Calculations on monoclinic In$_4$NP$_2$As (Cm) with r2SCAN meta-GGA yield a mean atomic volume of 23.5 Å3/atom.
With WC, we obtain for orthorhombic ordered Sr$_{0.5}$Ca$_{0.5}$PdAg (Imm2) a mean atomic volume of 20.3 Å3/atom.
Calculations on Ag3Au (Pmmn) with MACE-MPA-0 (machine-learned potential) yield a mean atomic volume of 18.0 Å3/atom.
Calculations on monoclinic HfZr$_2$Se$_3$S$_3$ (Cm) with r2SCAN+D3(BJ) yield a mean atomic volume of 24.1 Å3/atom.
Calculations on tetragonal Pt$_8$In intermetallic (I4/mmm) with HISS yield a mean atomic volume of 15.4 Å3/atom.
Calculations on monoclinic ordered Mo$_{0.75}$W$_{0.25}$Te$_2$ (Pm) with r2SCAN+D3(BJ) yield a mean atomic volume of 25.9 Å3/atom.
Calculations on hexagonal RbAlPH (P6$_3$mc) with r2SCAN meta-GGA yield a mean atomic volume of 21.8 Å3/atom.
With r2SCAN meta-GGA, we obtain for orthorhombic Ti$_4$InN$_2$Se (Amm2) a mean atomic volume of 13.8 Å3/atom.
Calculations on tetragonal copper tantalum antimonide CuTa$_2$Sb$_3$ (P-4m2) with PET-OMAD-S (machine-learned potential) yield a mean atomic volume of 19.2 Å3/atom.
With r2SCAN meta-GGA, we obtain for tetragonal HfScMn$_4$Al$_8$ intermetallic (P4/mmm) (remark: doubtful) a mean atomic volume of 15.4 Å3/atom.
Calculations on orthorhombic Nb$_5$CrRuPd intermetallic (Pmm2) with PET-OMat-S (machine-learned potential) yield a mean atomic volume of 16.6 Å3/atom.
Calculations on monoclinic VPd$_2$ intermetallic (C2/m) with DFT (PBEsol) (remark: doubtful: it relaxed to a cell whose proportions differ from the given one's by over 8%) yield a mean atomic volume of 13.8 Å3/atom. Experiment gives VPd2 (Immm) a volume of 14.18 Å³/atom (diffraction).
With r2SCAN meta-GGA, we obtain for monoclinic ordered In$_{0.25}$Al$_{0.25}$Ga$_{0.5}$P$_{0.75}$Sb$_{0.25}$ (Pm) a mean atomic volume of 23.7 Å3/atom.
Calculations on orthorhombic lanthanum gold silicide LaAuSi (Cmcm) with DFT (PBEsol) yield a mean atomic volume of 22.6 Å3/atom.
With PET-OMat-S (machine-learned potential), we obtain for inverse Heusler Mn$_2$CoSi a mean atomic volume of 11.1 Å3/atom.
With DFT (PBEsol), we obtain for tetragonal NbW intermetallic (P4/nmm) a mean atomic volume of 16.4 Å3/atom.